Within r2SCAN+rVV10, orthorhombic InO5PZn (space group Pnma) is found to have a density of 5.08 g/cm³, an E_compound − E_competing phases of 11 meV per atom and a cohesive energy (E_coh) of 4.90 eV per atom.
Within r²SCAN, tetragonal Ge6Hf2Nb4Sb5Te (space group P4/nmm) is found to have an elongation of the Wulff shape of 1, an ECS flatness of 19.34, a proportion of the equilibrium particle surface occupied by the dominant facet type of 91 % and an ECS sphericity of 0.31.
monoclinic BaLaMgO6Sb (space group Pc) was studied in r²SCAN, where its compression modulus equals 134 GPa.
tetragonal Cu2Mg7O9 (space group I4/mmm) was studied in HSE06, where its volume equals 9.4 A^3/atom.
hexagonal CoIr2 (space group P6_3/mmc) was studied in LDA, where its volume equals 12.7 A^3/atom.
A (102)-oriented surface of tetragonal ordered ZnTe0.25Se0.5S0.25 (space group I-42m) was studied in r²SCAN, where its surface energy per unit area equals 0.40 J/m².
monoclinic ordered ZnSn0.5Ge0.5N2 (space group Pc) was studied in DD-r2SCANH with spin-orbit coupling, where its bandgap difference (lowest direct − fundamental, DD-r2SCANH) equals 0.00 eV.
triclinic N24Si7Sn5Zn12 (space group P1) was studied in r²SCAN, where its magnetization M equals 0.00 Bohr magnetons per atom.
orthorhombic Ga8Pt3Tm3 (space group Immm) was studied in r²SCAN, where its density equals 11.09 g/cm³ and its DOS(E_F) equals 0.208 per eV per atom.
Within DD-r2SCANH, stishovite (SiO2) (space group P42/mnm) is found to have a calculated energy gap of 9.67 eV. When it is measured, the optical gap is 8.75 eV (single crystal, 290 K, optical absorption threshold).
orthorhombic NbPt (space group Pmma) was studied in r²SCAN, where its compression modulus equals 241 GPa.
Within r²SCAN, WNiPt (space group C2/c) is found to have a density of 17.60 g/cm³, an E_compound − E_competing phases of 33 meV per atom, a cohesive energy (E_coh) of 6.29 eV per atom and a DOS(E_F) of 0.56 per eV per atom.
Within HSE06, SrSiN2 (space group I-42d) is found to have a calculated energy gap of 4.64 eV. In experiments on SrSiN2 (P21/c), the optical gap is 4.2 eV (roughly, at an unstated temperature).
Within r2SCANh, monoclinic CaN16O24UZr22 (space group Pm) is found to have a magnetization M of 0.00 Bohr magnetons per atom.
Within r²SCAN, monoclinic La3LiSnTe3 (space group P2_1/m) is found to have a volume of 34.0 A^3/atom.
Within the study of adsorption in HSE06+D4 (starting from r2SCAN's structures), the (111) surface of Sc4Hf3O12 (space group P-1) (slab: large) is found to have an E_ads of OH (HSE06+D4) of 1.85 eV.
orthorhombic CO32Sc7V7Zr (space group Fmm2) was studied in HSE06, where its volume equals 11.4 A^3/atom.
monoclinic F6Na3Tl (space group P2_1/c) was studied in HSE06, where its calculated E_g^dir equals 5.60 eV.
Within HSE06, cubic F6O3Sb2Zn3 (space group I-43m) is found to have a formation energy per atom of -1.98 eV per atom.
orthorhombic titanium dioxide (space group Pbcn) was studied in r²SCAN, where its elastic shear modulus equals 110 GPa and its Young's modulus of elasticity equals 280 GPa. Measurements on TiO2 (phase not stated) find a shear modulus of 113.54 GPa (single crystal, 298 K). Measurements on TiO2 (rutile, P42/mnm) find a Young's modulus of 277 GPa.
Within r²SCAN, corundum-type rhodium(III) oxide is found to have a density of 7.97 g/cm³, an E_compound − E_competing phases of 7 meV per atom and a cohesive energy (E_coh) of 4.77 eV per atom. In experiments on it, the density is 8.2 g/cm³ (hexagonal, 298 K).
Within r²SCAN, MnNi3N (space group Pm-3m) is found to have a max. atomic moment of 4.13 μB, a magnetization of 1.19 T, an abs((N_↑ − N_↓)/(N_↑ + N_↓)) at E_F of 67 % and an energy of the lowest non-ferromagnetic order relative to the ferromagnetic state of 56.7 meV per magnetic atom.
The (100) surface of CsAgTe (space group P4/nmm) (atoms: as cut) was studied in HSE06, as a correction to r2SCAN+rVV10, where its HSE06 depth of the valence band maximum below the vacuum level equals 3.92 eV and its HSE06 electron affinity equals 2.16 eV.
Within r2SCAN+rVV10, a (100)-oriented surface of tetragonal CF2O4S (space group P-42_1m) is found to have a surface energy per unit area of 0.12 J/m².
The (010) surface of Na5WSbSe8 (space group C2) was studied in r2SCAN+rVV10, where its surface energy per unit area equals 0.24 J/m².
Within r²SCAN, RuGa3 (space group P42/mnm) is found to have a formation energy per atom of -0.40 eV per atom.
Within r²SCAN, a (10-110)-oriented surface of rhombohedral As2Ba4Br (space group R-3m) is found to have a ΔE_ads of undissociated NH3 at the r²SCAN level of -0.65 eV.
Within r²SCAN, NiPt3 (space group P63/mmc) is found to have a compression modulus of 241 GPa.
Within HSE06, tetragonal HfLiN5Sc2Ti (space group P4_1) is found to have a calculated energy gap of 1.92 eV.
monoclinic bismuth disulfide (space group P2_1/m) was studied in r2SCAN+rVV10, where its magnetization M equals 0.00 Bohr magnetons per atom.
hexagonal AlB18Ti8 (space group P6/mmm) was studied in r²SCAN, where its elastic shear modulus equals 257 GPa and its Young's modulus of elasticity equals 577 GPa.
tetragonal NaPt (space group P4/mmm) was studied in r²SCAN, where its formation energy per atom equals -0.18 eV per atom.